Computed values

1. CaTiB4C4 [P4/m]: PET-OMat-S (machine-learned potential) GH 100.4 GPa, Hill Young's modulus EH 249.8 GPa, single-crystal elastic constant C11 502.8 GPa, single-crystal elastic constant C12 242.3 GPa, single-crystal elastic constant C13 20.55 GPa, single-crystal elastic constant C33 179.9 GPa
2. ordered BaHf₀.₅Zr₀.₅O₃ [#123]: PET-MAD-S 1.6 (machine-learned potential) GH 103.0 GPa, Hill Young's modulus EH 253.6 GPa, single-crystal elastic constant C11 324.2 GPa, single-crystal elastic constant C12 74.30 GPa, single-crystal elastic constant C13 74.46 GPa, single-crystal elastic constant C33 322.3 GPa
3. cubic ZnTe: PBEsol+D3(BJ)+SOC GH 24.57 GPa, Hill Young's modulus EH 64.21 GPa, single-crystal elastic constant C11 76.10 GPa, single-crystal elastic constant C12 45.06 GPa, single-crystal elastic constant C44 33.43 GPa; vs experimental value: shear modulus = 23.5 GPa, Young's modulus = 61.1 GPa, C11 = 71.3 GPa (cubic), C12 = 40.7 GPa (300 K), C44 = 31.2 GPa (cubic)
4. Zn2SnSiO6 [R3]: rigid-ion Morse (force field) GH 67.78 GPa, Hill Young's modulus EH 178.1 GPa, single-crystal elastic constant C11 325.6 GPa, single-crystal elastic constant C12 140.6 GPa, single-crystal elastic constant C13 67.84 GPa, single-crystal elastic constant C33 255.9 GPa
5. Y₂Re₂AlSb [#38]: SevenNet-l3i5 (machine-learned potential) GH 39.84 GPa, Hill Young's modulus EH 108.2 GPa, νH 0.358, polycrystalline longitudinal sound velocity 4.452 km/s, polycrystalline shear wave velocity 2.094 km/s, θD from the mean sound velocity 253.2 K
6. moissanite-6H (SiC): PET-OMAD-S (machine-learned potential) GH 175.8 GPa, Hill Young's modulus EH 413.6 GPa, single-crystal elastic constant C11 468.9 GPa, single-crystal elastic constant C12 113.5 GPa, single-crystal elastic constant C13 56.67 GPa, single-crystal elastic constant C33 524.1 GPa; vs experimental value: shear modulus = 195 GPa (α (mainly 6H), ceramic, hot-pressed, Al-based sintering aid, ultrasonic wave speeds), Young's modulus = 442 GPa (6H, ceramic, 298 K, hot-pressed SiC-N grade, minor sintering additives, about 0.6 wt% O), C11 = 500 GPa (6H, 70 to 300 K), C12 = 92 GPa (6H, single crystal, 298 K, mixed polytype specimen, predominantly 6H), C13 = 52 GPa (6-layer polytype, single crystal, 300 K), C33 = 553 GPa (6H)
7. Al2PAs [R3m]: PBE+D4 GH 45.15 GPa, Hill Young's modulus EH 114.0 GPa, single-crystal elastic constant C11 149.0 GPa, single-crystal elastic constant C12 50.01 GPa, single-crystal elastic constant C13 40.48 GPa
8. cubic double perovskite Sr₂MgWO₆: DFT (PBE) GH 81.70 GPa, Hill Young's modulus EH 202.7 GPa, single-crystal elastic constant C11 232.7 GPa, single-crystal elastic constant C12 79.22 GPa, single-crystal elastic constant C44 85.18 GPa
9. MgCoO₂ [#166]: MACE-MPA-0 (machine-learned potential) GH 75.88 GPa, Hill Young's modulus EH 195.6 GPa, single-crystal elastic constant C11 262.8 GPa, single-crystal elastic constant C12 102.2 GPa, single-crystal elastic constant C13 88.77 GPa, single-crystal elastic constant C33 304.2 GPa
10. wurtzite GaN [#186]: DFT (PBE) GH 104.0 GPa, Hill Young's modulus EH 260.2 GPa, single-crystal elastic constant C11 327.9 GPa, single-crystal elastic constant C12 117.8 GPa, single-crystal elastic constant C13 80.89 GPa; vs experimental value: shear modulus = 118 GPa, Young's modulus = 295 GPa (nanoindentation), C11 = 390 GPa (wurtzite, single crystal, bulk), C12 = 141 GPa (wurtzite, 300 K), C13 = 106 GPa (single crystal, 300 K)
11. VCo₃Si₈ [#65]: PET-OMat-S (machine-learned potential) (remark: doubtful: it relaxed to a cell whose proportions differ from the given one's by over 8%) GH 57.97 GPa, Hill Young's modulus EH 154.1 GPa
12. Ir₂PtPdSi₄ [#6]: PET-MAD-S 1.6 (machine-learned potential) GH 101.5 GPa, Hill Young's modulus EH 256.1 GPa, νH 0.262, polycrystalline longitudinal sound velocity 5.255 km/s, polycrystalline shear wave velocity 2.983 km/s, θD from the mean sound velocity 404.6 K
13. CdPbSSe [R3m]: SevenNet-0 (machine-learned potential) GH 16.81 GPa, Hill Young's modulus EH 45.94 GPa, single-crystal elastic constant C11 75.37 GPa, single-crystal elastic constant C12 50.79 GPa, single-crystal elastic constant C13 43.79 GPa, single-crystal elastic constant C33 88.99 GPa
14. Mo₃Ti₄N₇ [#12]: PET-OMAD-S (machine-learned potential) GH 125.7 GPa, Hill Young's modulus EH 328.0 GPa, νH 0.304, polycrystalline longitudinal sound velocity 7.903 km/s, polycrystalline shear wave velocity 4.192 km/s, θD from the mean sound velocity 656.9 K
15. Fe₅Co₆Pt [#47]: PET-OMat-S (machine-learned potential) GH 75.98 GPa, Hill Young's modulus EH 200.6 GPa, νH 0.320, polycrystalline longitudinal sound velocity 5.439 km/s, polycrystalline shear wave velocity 2.797 km/s, θD from the mean sound velocity 409.7 K
16. ordered AlP₀.₄As₀.₆ [#160]: GFN1-xTB (tight binding) GH 31.96 GPa, Hill Young's modulus EH 82.98 GPa, single-crystal elastic constant C11 119.4 GPa, single-crystal elastic constant C12 47.84 GPa, single-crystal elastic constant C13 38.99 GPa, single-crystal elastic constant C33 126.8 GPa
17. Hf₂AuCuSi₄ [#115]: PET-MAD-S 1.6 (machine-learned potential) GH 75.68 GPa, Hill Young's modulus EH 189.8 GPa, single-crystal elastic constant C11 222.7 GPa, single-crystal elastic constant C12 99.32 GPa, single-crystal elastic constant C13 89.13 GPa, single-crystal elastic constant C33 170.3 GPa
18. La₂PbSnO₆ [#148]: MACE-MPA-0 (machine-learned potential) GH 37.81 GPa, Hill Young's modulus EH 98.59 GPa, single-crystal elastic constant C11 172.3 GPa, single-crystal elastic constant C12 93.18 GPa, single-crystal elastic constant C13 39.99 GPa, single-crystal elastic constant C33 106.5 GPa
19. Rb₄PtPd [#166], at the lattice parameters of K₄PtPd: PET-OMat-S (machine-learned potential) GH 4.26 GPa, Hill Young's modulus EH 11.87 GPa, single-crystal elastic constant C11 23.05 GPa, single-crystal elastic constant C12 15.41 GPa, single-crystal elastic constant C13 16.62 GPa, single-crystal elastic constant C33 23.30 GPa
20. In₂NbSbO₈ [#8]: DFT (PBEsol) GH 35.70 GPa, Hill Young's modulus EH 99.38 GPa, νH 0.392, polycrystalline longitudinal sound velocity 6.006 km/s, polycrystalline shear wave velocity 2.533 km/s
21. FeCoPtNi [#47]: EAM (force field) GH 51.76 GPa, Hill Young's modulus EH 142.1 GPa
22. TaWMoP₃ [#156]: PET-MAD-S 1.6 (machine-learned potential) GH 120.5 GPa, Hill Young's modulus EH 301.9 GPa, single-crystal elastic constant C11 313.0 GPa, single-crystal elastic constant C12 106.5 GPa, single-crystal elastic constant C13 150.7 GPa, single-crystal elastic constant C33 420.2 GPa
23. wurtzite CdTe: SevenNet-l3i5 (machine-learned potential) GH 11.26 GPa, Hill Young's modulus EH 30.64 GPa, single-crystal elastic constant C11 51.80 GPa, single-crystal elastic constant C12 31.22 GPa, single-crystal elastic constant C13 26.04 GPa, single-crystal elastic constant C33 60.28 GPa; vs experimental value: CdTe (F-43m): shear modulus = 14.2 GPa; CdTe (cubic, F-43m): Young's modulus = 36.52 GPa
24. ordered Sr₂AlTa₀.₅Nb₀.₅O₆ [#139]: MACE-MPA-0 (machine-learned potential) GH 99.07 GPa, Hill Young's modulus EH 246.2 GPa, single-crystal elastic constant C11 311.1 GPa, single-crystal elastic constant C12 107.1 GPa, single-crystal elastic constant C13 95.41 GPa, single-crystal elastic constant C33 233.8 GPa
25. TiMoAl [#156]: EAM (force field) GH 23.45 GPa, Hill Young's modulus EH 63.86 GPa, single-crystal elastic constant C11 137.1 GPa, single-crystal elastic constant C12 66.28 GPa, single-crystal elastic constant C13 42.02 GPa, single-crystal elastic constant C33 123.4 GPa
26. Pb₃GeS₄ [#123]: SevenNet-0 (machine-learned potential) GH 26.33 GPa, Hill Young's modulus EH 66.64 GPa, single-crystal elastic constant C11 82.55 GPa, single-crystal elastic constant C12 50.14 GPa, single-crystal elastic constant C13 11.18 GPa, single-crystal elastic constant C33 116.0 GPa
27. Hf₂ZrTaN₄ [#65]: PET-OMat-S (machine-learned potential) GH 117.6 GPa, Hill Young's modulus EH 308.2 GPa, νH 0.310, polycrystalline longitudinal sound velocity 5.884 km/s, polycrystalline shear wave velocity 3.085 km/s, θD from the mean sound velocity 455.0 K
28. Pd [Fm-3m]: EAM (force field) GH 37.98 GPa, Hill Young's modulus EH 107.0 GPa, energy relative to hcp -3.02 meV/atom, νH 0.409, polycrystalline longitudinal sound velocity 4.534 km/s, polycrystalline shear wave velocity 1.778 km/s; vs experimental value: shear modulus = 43 GPa (polycrystal, 298 K, coarse-grained, ultrasonic), Young's modulus = 123 GPa (polycrystal, conventional grain size), Poisson's ratio = 0.394 (fcc, 298 K, annealed), longitudinal speed of sound = 4540 m/s (fcc, 293 K), transverse speed of sound = 1900 m/s (fcc)
29. CuAu-I ordered InGaAs2 [P-4m2]: r2SCAN meta-GGA GH 36.17 GPa, Hill Young's modulus EH 91.30 GPa, single-crystal elastic constant C11 118.5 GPa, single-crystal elastic constant C12 24.53 GPa, single-crystal elastic constant C13 47.69 GPa
30. Li₄InH₄ [#87]: PET-OMat-S (machine-learned potential) GH 23.72 GPa, Hill Young's modulus EH 58.51 GPa, single-crystal elastic constant C11 54.75 GPa, single-crystal elastic constant C12 26.48 GPa, single-crystal elastic constant C13 24.71 GPa, single-crystal elastic constant C33 69.46 GPa
31. AgCl [#186]: GFN1-xTB (tight binding) GH 5.42 GPa, Hill Young's modulus EH 15.57 GPa, single-crystal elastic constant C11 47.47 GPa, single-crystal elastic constant C12 37.76 GPa, single-crystal elastic constant C13 36.58 GPa; vs experimental value: AgCl (Fm-3m): Young's modulus = 20 GPa; AgCl (face centered cubic, Fm-3m): shear modulus = 7.099 GPa
32. Re3Mn3Pt2 [Amm2]: PET-OMat-S (machine-learned potential) GH 136.4 GPa, Hill Young's modulus EH 351.5 GPa